Calculated properties

Ba2Ag4InGe3 in P-4m2 was studied in r2SCAN meta-GGA, where its average volume per atom equals 24 Å^3/atom. Al2TeSe in P63mc was studied in r²SCAN+D3(BJ), where its average volume per atom equals 28 Å^3/atom. In5GaTe8 in I-4 (-3% uniaxial strain along [001]) was studied in PET-MAD-S 1.6 (machine-learned potential), where its average volume per atom equals 33 Å^3/atom. Nb3Sb in Pm-3n was studied in DFT (PBEsol), where its average volume per atom equals 18 Å^3/atom. Experimentally, it has a volume of 18.19 Å³/atom (diffraction). Ta2Co2Ag in P4/mbm was studied in r²SCAN+rVV10, where its average volume per atom equals 14 Å^3/atom. InAl11O17 in P63/mmc (+1% biaxial strain in the (10-10) plane) was studied in PET-OMat-S (machine-learned potential), where its average volume per atom equals 11 Å^3/atom. Within HSE06+D3(BJ), 1T-NbS2 in P-3m1 is found to have an average volume per atom of 18 Å^3/atom. ZrTi2C3 in Immm was studied in DFT (PBEsol), where its average volume per atom equals 11 Å^3/atom.